Calculated properties

[DFT (r2SCAN)] C4CrNb3 (Pm-3m), +2% biaxial strain in the (001) plane, other dimensions held: net moment = 0.30 μB per atom
[LAK] Fe2LaLuO6 (R32): net moment = 1.00 μB per atom
[AM05] HfOSc2V (P4/mmm), on the lattice of Sc2HfNbO: net moment = 0.24 μB per atom
[DFT (LDA)] full-Heusler Co2MnSb: net moment = 1.36 μB per atom
[optB86b-vdW] GeMn2Se4 (Cmmm) (remark: not the ground state): net moment = 0.00 μB per atom
[r2SCANh] Ba2FeLaO6 (Fm-3m) (remark: not the ground state): net moment = 0.30 μB per atom
[r2SCAN+rVV10] S4Se2V2Zr (P-3m1), -0.75% biaxial strain in the (0001) plane: net moment = 0.23 μB per atom
[r2SCAN+rVV10] Ag2CoO4Si (I-42m): net moment = 0.38 μB per atom
[DFT (LDA)] Cu2FeGaTe4 (I-4): net moment = 0.41 μB per atom
[r2SCAN+SOC] Fe5Sn (P-3m1): net moment = 2.19 μB per atom
[PBEsol+SOC] FePd3 (I4/mmm): net moment = 1.00 μB per atom [measured: FePd3 (Pm-3m): saturation moment per atom = 1.09 μB (experimental moment per formula unit)]
[v2-sregTM] Co3PtNi2 (P3m1): net moment = 1.16 μB per atom
[OFR2] AlB2-type B2Mn, +1.12% shear strain between [0001] and [11-20]: net moment = 0.00 μB per atom [measured: unstrained B2Mn (AlB2 type, P6/mmm): saturation moment per atom = 0.0633 μB]
[r2SCAN+D3(BJ)] SrRuTeO6 (P312): net moment = 0.22 μB per atom
[hybrid DFT (HSE06)] MnZn3Te4 (P-42m), -1.6% biaxial strain in the (110) plane: net moment = 0.00 μB per atom
[DFT (r2SCAN)] Ca2MnO3 (Immm): net moment = 0.58 μB per atom
[hybrid DFT (HSE06)] CaCrMnP2 (I-4m2) (remark: doubtful: it relaxed to a cell whose proportions differ from the given one's by over 8%): net moment = 1.25 μB per atom
[r2SCAN+rVV10] Fe2InMoN (P4/mmm): net moment = 0.82 μB per atom
[MS-B86bl] CoMn (Pm-3m): net moment = 2.04 μB per atom
[LDA+SOC] NbNi3 (Pm-3m): net moment = 0.00 μB per atom
[HSE12] C5CrSi2W2 (P3m1), on the lattice of W2HfSi2C5: net moment = 0.28 μB per atom
[hybrid DFT (HSE06)] Pd2PtV (P4/mmm): net moment = 0.37 μB per atom
[DFT (PBEsol)] Mg8Ir2MnCu (P422) (remark: not the ground state): net moment = 0.35 μB per atom
[DFT (LDA)] CrFe2Pd2 (I4/mmm), at 3 GPa (remark: doubtful: the result may owe much to the strain of another method's geometry): net moment = 0.71 μB per atom
[HSE12s] GeMoO2 (C2/m), on the lattice of MoSnO2: net moment = 0.00 μB per atom
[PBEsol+U] CaNi2O7Sn2 (I4/mmm) (remark: not the ground state): net moment = 0.33 μB per atom
[DFT (PBEsol)] FeRuTaZn (Imm2): net moment = 0.17 μB per atom
[DFT (r2SCAN)] MnSi2 (P6222): net moment = 0.33 μB per atom
[PBEsol+SOC] Sb4V (C2/c): net moment = 0.14 μB per atom
[DFT (PBEsol)] Ag2FePd3 (P4/mmm) (remark: doubtful: it relaxed to a cell whose proportions differ from the given one's by over 8%): net moment = 0.62 μB per atom
[DFT (PBEsol)] BaGeMn (P4/nmm) (remark: doubtful: it relaxed to a cell whose proportions differ from the given one's by over 8%): net moment = 0.76 μB per atom
[DFT (r2SCAN)] Fe2RuZn3 (P4/mmm), on the lattice of Fe2RuAl3 (remark: doubtful: it relaxed to a cell whose proportions differ from the given one's by over 8%): net moment = 1.01 μB per atom